Calculated properties

WC run on AgGaO2 (space group P3m1), (11-20) surface, 4.8 Å film (remark: doubtful: the cells may differ in a second way, such as a distortion that only some of them made, so their differences needn't come from the stated change) finished: E_vac − E_CBM = 5.1 eV
GGA-PBEsol run on NiPtSi2 (100) (space group Pmn2_1), 7.0 Å film finished: work function φ = 4.7 eV
GGA-PBEsol run on aluminum oxide (Al2O3) (space group R-3), (11-20)-oriented surface, 7.2 Å film finished: mean nearest-neighbor separation = 1.807 Å, slab thickness d between the centres of the outermost atoms = 6.666 Å, minimum interatomic distance = 1.714 Å
LDA run on tetrataenite (FeNi), (110)-oriented surface, 8.9 Å film finished: electronic DOS in a window of about ±0.2 eV centered on the Fermi energy = 1.018 states/eV per atom, largest atomic spin magnetic moment = 2.875 μ_B
MACE-MPA-0 (machine-learned potential) run on NiPdGeSi (010) (space group Pmn2_1), 5.7 Å film finished: surface energy per unit area = 1.2 J/m²
GGA-PBEsol run on InGaAl2Sb4 (space group Pm) finished: average distance from Sb to its 4 nearest neighbors = 2.703 Å
HSE06@PBE run on wurtzite MgSe (space group P63mc), (11-20) surface, 4.2 Å film finished: E_vac − E_CBM = 3.0 eV
GGA-PBEsol run on FeSr2H6 (space group Fm-3m), neutral hydrogen monovacancy, 36-atom cell, from the pure elements (remark: doubtful: it includes the strain energy of another functional's geometry) finished: formation energy = 1.9 eV
MS2 run on ZnMgO2 (space group R-3m), phosphorus on the oxygen site (next to 3 Mg and 3 Zn), 1 in 16 (remark: doubtful) finished: total magnetization of the cell = 0.375 μ_B, largest atomic spin magnetic moment = 0.094 μ_B
HSE run on ZrTiO4 (space group P2/c), (001) surface, 7.6 Å film finished: computed smallest direct gap = 3.973 eV [experiment: bulk ZrTiO4 (alloy, Pbcn): band gap 3.65 eV (diffuse reflectance at room temperature)]
LDA (VWN) run on Ga4CdZnO8 (space group F-43m) finished: computed energy gap = 2.0 eV
HSE06@PBE run on rock-salt ZnO (space group Fm-3m), (001) surface, 8.7 Å film finished: E_vac − E_CBM = 4.3 eV [experiment: ZnO (P63mc): electron affinity 4.35 eV (approximate)]
GGA-PBEsol run on Mg4Zn3CdTe8 (space group R3m) finished: directional harmonic mean hole mass ⟨1/m_h*⟩⁻¹ = 0.247 m₀, Voigt–Reuss–Hill shear modulus = 15.22 GPa, Young's modulus (Voigt–Reuss–Hill average) = 40.63 GPa, elastic stiffness c11 = 64.87 GPa, elastic stiffness c12 = 30.09 GPa, elastic stiffness c13 = 27.02 GPa
PBE+D3(BJ) run on tantalum(IV) sulfide (TaS2) (space group R-3m), free-standing 2D crystal, 5 layers finished: work function φ = 5.1 eV [experiment: TaS2 (P63/mmc): work function 5.6 eV]
rSCAN run on MoTiSi2 (space group Pmn2_1), zirconium on the titanium site, 25% Zr finished: electronic DOS in a window of about ±0.4 eV centered on the Fermi energy = 0.498 states/eV per atom
PBE+D3 run on Sn2Ag2Li2Sb3As (space group Fmm2) finished: electronic DOS in a window of about ±0.4 eV centered on the Fermi energy = 0.210 states/eV per atom, ΔH_mix relative to LiAgSnSb2 (P-4m2) and LiAgSnAs2 (P-4m2) = 3.151 meV atom⁻¹